Calculated properties

SnPtGe (F4̄3m, No. 216)
functional: PBEsol
computed E_gap: 0.00 eV

LiTl₂TiCl₆ (P3̄m1, No. 164), (101̄0) facet, 5.9 Å thick film
functional: MS-PBEl
E_vac − E_VBM: 4.50 eV

Ti3MoC4 (R-3m), neutral C vacancy (next to 6 Ti), 32-atom cell, from the pure elements
functional: PBEsol
defect formation enthalpy ΔHf: 0.93 eV

scheelite-type LuVO4 (I41/a), Sr substituting for Lu, 1 in 4
functional: r²SCAN+D3(BJ)
total spin moment per cell: 1 μB
largest atomic spin magnetic moment: 0.168 μB

SrGa₂Al₆ (P4/mmm, No. 123), nickel atom occupying an aluminum lattice site (NiAl) (site 2 of 3), 1/24 substitution
functional: MACE-MPA-0 (machine-learned potential)
substitution energy: -0.74 eV

Ti₆PtSn₂ (P6̄2m, No. 189), cadmium atom occupying a tin lattice site (CdSn), 1/6 substitution
functional: r2SCAN
unit-cell parameter a: 7.598 Å
cell length c: 3.256 Å
doped-site bond distance d_avg, averaged over the 9 nearest neighbours: 2.873 Å
volume change per atom: -0.192 %

FrK2CrO4 (I-42m), (100) surface, 9.6 Å film
functional: HSE06
EA: 2.40 eV

PtBr₂I₂ (C2/m, No. 12), tellurium atom occupying a bromine lattice site (TeBr), 1/10 substitution
functional: r²SCAN+D3(BJ)
total spin moment per cell: 1 μB
largest atomic spin magnetic moment: 0.501 μB

LiNbIrAl (F4̄3m, No. 216), neutral lithium-on-iridium antisite defect (LiIr), pure-element reservoirs, 32-atom supercell
functional: r2SCAN
defect formation enthalpy ΔHf: 5.36 eV

Mn₂Pt₅Zn, (100)-oriented slab, t_film ≈ 8 Å, surface ∥ parent {110}_cubic, outermost Mn → Fe
functional: PBEsol
computed E_gap: 0.00 eV

LiBaAlF₆ (P312, No. 149)
functional: r2SCAN
average volume per atom: 13.9 Å^3/atom
measured: LiBaAlF6 (P21/c): volume = 12.84 Å³/atom (296 K, diffraction)

Mg₄Sc₃Ag (P4/mmm, No. 123), (110) facet, 4.9 Å thick film
functional: SevenNet-l3i5 (machine-learned potential)
γ_surf: 0.72 J m⁻²

Ga₆AlN₇ (Cm, No. 8), neutral nitrogen vacancy (VN) (site 1 of 7), 28-atom supercell
functional: r2SCAN
average displacement of first-nearest-neighbor atoms away from the defect site: -0.061 Å
displacement d_max of the most displaced host atom: 0.086 Å

La₂Ir₂Ni (Immm, No. 71)
functional: r2SCAN
average volume per atom: 21.0 Å^3/atom

rock-salt TaC (Fm-3m), Rh substituting for Ta, 1 in 16
functional: r2SCAN
remark: doubtful
substitution energy: 4.03 eV

ScGeSbTe₄ (P1, No. 1), neutral tellurium vacancy (VTe) (next to 2 Ge and 3 Sb), pure-element reservoirs, 28-atom supercell
functional: PBEsol
defect formation enthalpy ΔHf: 1.32 eV

ordered ScSe₀.₅S₀.₅ (R3m, No. 160), neutral interstitial carbon (Cᵢ), pure-element reservoirs, 52-atom supercell
functional: PBEsol
defect formation enthalpy ΔHf: 3.35 eV

Hf₂RuZn (P4/mmm, No. 123), neutral hafnium vacancy (VHf), 32-atom supercell
functional: r2SCAN
average displacement of first-nearest-neighbor atoms away from the defect site: -0.032 Å
displacement d_max of the most displaced host atom: 0.211 Å

Ti₆FeIn₂ (P6̄2m, No. 189), neutral iron-on-indium antisite defect (FeIn), 27-atom supercell
functional: HSE06
average DOS within approximately ±0.4 eV of the Fermi level: 0.756 states/eV per atom

In5AlP3Sb3 (Cm)
functional: r2SCAN
unit-cell parameter a: 14.43 Å
length of lattice vector b: 4.365 Å
cell length c: 12.32 Å

SrCu₂O₂ (Fddd, No. 70), selenium atom occupying a copper lattice site (SeCu), 1/12 substitution
functional: WC
total spin moment per cell: 0.934 μB
largest atomic spin magnetic moment: 0.307 μB

Hf₂ZrRhAu₂Al₃ (Amm2, No. 38), (010) facet, 11.6 Å thick film
functional: r2SCAN
average DOS within approximately ±0.2 eV of the Fermi level: 0.483 states/eV per atom

La₂PdO₂ (I4/mmm, No. 139)
functional: PBEsol
remark: without LO-TO splitting
ω_max(Γ): 453 1/cm

PtAg4 (R-3m), Cd substituting for Ag (next to 12 Ag), 1 in 28
functional: r2SCAN
unit-cell parameter a: 2.851 Å
cell length c: 35.63 Å
doped-site bond distance d_avg, averaged over the 12 nearest neighbours: 2.894 Å
volume change per atom: 0.397 %